{"formula": "TlAgTe2", "sg": "I-4m2", "measured": "a = 3.92, c = 15.22 Å (298 K)", "xc": "PBE0", "lattice parameter a [angstrom]": 3.521, "c lattice constant [angstrom]": 18.980}
{"formula": "hexagonal LiIO₃", "measured": "a = 5.481 Å", "xc": "PBE+D3", "lattice parameter a [angstrom]": 5.439, "c lattice constant [angstrom]": 5.105}
{"formula": "L21 Pd₂HfIn", "measured": "a = 6.53 Å (L2_1 Heusler, polycrystal, powder XRD)", "xc": "r²SCANh", "lattice parameter a [angstrom]": 6.535}
{"formula": "cubic Sr", "sg": "Fm3̄m, cubic", "measured": "a = 6.08 Å (fcc, 298 K)", "xc": "HSEsol", "lattice parameter a [angstrom]": 6.034}
{"formula": "hexagonal Zr₅Ge₃", "sg": "P6₃/mcm, hexagonal", "measured": "a = 8.049, c = 5.613 Å (hexagonal Mn5Si3-type, powder, XRD Rietveld refinement)", "xc": "vdW-DF2", "lattice parameter a [angstrom]": 8.255, "c lattice constant [angstrom]": 5.750}
{"formula": "iseite (Mn₂Mo₃O₈)", "measured": "a = 5.795, c = 10.265 Å (12 K, X-ray powder diffraction)", "xc": "PBE+D3", "remark": "D3 may have made this false", "lattice parameter a [angstrom]": 5.791, "c lattice constant [angstrom]": 10.136}
{"formula": "kotoite (Mg₃(BO₃)₂)", "measured": "a = 4.497, b = 5.398, c = 8.416 Å (diffraction, on the paper's own axes)", "xc": "PBE", "lattice parameter a [angstrom]": 4.540, "unit-cell parameter b [angstrom]": 5.461, "c lattice constant [angstrom]": 8.507}
{"formula": "monoclinic NdPO₄", "measured": "b = 6.956 Å (powder X-ray diffraction, on the paper's own axes)", "xc": "r²SCAN+D3", "lattice parameter a [angstrom]": 6.395, "unit-cell parameter b [angstrom]": 6.960, "c lattice constant [angstrom]": 8.132, "lattice angle β [degrees]": 126.33}
{"formula": "cubic GdAl₂", "sg": "Fd3̄m, cubic", "measured": "a = 7.9 Å (powder)", "xc": "LAK", "lattice parameter a [angstrom]": 7.934}
{"formula": "Pd3Pb", "sg": "Pm-3m", "measured": "a = 4.035 Å (L1_2)", "xc": "vdW-DF3-opt2", "lattice parameter a [angstrom]": 4.074}
{"formula": "orthorhombic K₂PdSe₁₀", "sg": "Pbam, orthorhombic", "xc": "B3LYP", "remark": "it relaxed far from the starting structure", "lattice parameter a [angstrom]": 9.291, "unit-cell parameter b [angstrom]": 17.539, "c lattice constant [angstrom]": 11.437}
{"formula": "cubic ordered Ba₀.₅Sr₀.₅TiO₃", "sg": "Fm3̄m, cubic", "xc": "LAK", "lattice parameter a [angstrom]": 7.967}
{"formula": "orthorhombic Sr(OH)₂", "sg": "Pnma, orthorhombic", "xc": "vdW-DF3-opt2", "lattice parameter a [angstrom]": 9.821, "unit-cell parameter b [angstrom]": 3.895, "c lattice constant [angstrom]": 6.005}
{"formula": "L21 Ni₂ZrSn", "measured": "a = 6.276 Å (diffraction)", "xc": "MS2", "lattice parameter a [angstrom]": 6.266}
{"formula": "tetragonal BaMn₂Sb₂", "sg": "I4/mmm, tetragonal", "measured": "a = 4.418, c = 14.4 Å (powder, Guinier X-ray diffraction)", "xc": "r²SCAN+D4", "lattice parameter a [angstrom]": 4.401, "c lattice constant [angstrom]": 14.309}
{"formula": "α-Na₃PS₄", "measured": "a = 6.954, c = 7.088 Å (298 K, powder XRD)", "xc": "BLYP", "lattice parameter a [angstrom]": 7.157, "c lattice constant [angstrom]": 7.308}
{"formula": "CuSO4·5H2O", "sg": "P-1", "measured": "a = 5.968, b = 6.096, c = 10.637 Å (single crystal, 100 K, single-crystal X-ray diffraction, on the paper's own axes)", "xc": "RPBE", "remark": "it relaxed far from the starting structure", "lattice parameter a [angstrom]": 6.139, "unit-cell parameter b [angstrom]": 6.466, "c lattice constant [angstrom]": 12.475, "unit-cell parameter α [degrees]": 87.80, "lattice angle β [degrees]": 83.94, "unit cell angle ∠(a, b) [degrees]": 74.12}
{"formula": "Cs2MgGe3Se8", "sg": "P212121", "measured": "a = 7.663, b = 12.724, c = 17.772 Å (293 K, diffraction, on the paper's own axes)", "xc": "MS2", "lattice parameter a [angstrom]": 7.744, "unit-cell parameter b [angstrom]": 13.325, "c lattice constant [angstrom]": 17.888}
{"formula": "pyrochlore Sn₂Ta₂O₇", "measured": "a = 10.48 Å (pyrochlore)", "xc": "vdW-DF-cx", "lattice parameter a [angstrom]": 10.624}
{"formula": "hexagonal Ti₅Ge₃", "sg": "P6₃/mcm, hexagonal", "measured": "a = 7.54, c = 5.22 Å (D8_8)", "xc": "r²SCAN+D3", "lattice parameter a [angstrom]": 7.505, "c lattice constant [angstrom]": 5.155}
{"formula": "double perovskite Cs₂NaFeCl₆", "measured": "a = 10.278 Å (30 K, neutron powder diffraction)", "xc": "revPBE+D3", "lattice parameter a [angstrom]": 10.436}
{"formula": "alpha-ThSi2-type LaSi₂", "measured": "a = 4.281, c = 13.75 Å (diffraction)", "xc": "SCAN", "lattice parameter a [angstrom]": 4.383, "c lattice constant [angstrom]": 13.549}
{"formula": "2H-SnS₂", "measured": "a = 3.649 Å (powder X-ray diffraction)", "xc": "LDA", "lattice parameter a [angstrom]": 3.632, "c lattice constant [angstrom]": 5.699}
{"formula": "graphite (C)", "sg": "P6₃/mmc, hexagonal", "measured": "a = 2.461, c = 6.709 Å (graphite, undoped, well-annealed natural graphite)", "xc": "SCAN", "lattice parameter a [angstrom]": 2.452, "c lattice constant [angstrom]": 6.958}